First-principles data

orthorhombic caesium peroxide (Immm), (001)-plane biaxial strain: -1.2% | r²SCAN | lattice constant a 4.279 Å | lattice constant b 6.382 Å | lattice constant c 7.607 Å | density 4.761 g/cm³ | mean distance to the nearest neighbour 2.227 Å | shortest distance from O to its first shell of neighbours 1.509 Å [measured: CsO (Immm): a = 4.322 Å (experimental cell quoted beside DFT, on the paper's own axes); unstrained CsO (Immm): density 4.74 g/cm³ (powder, X-ray density)]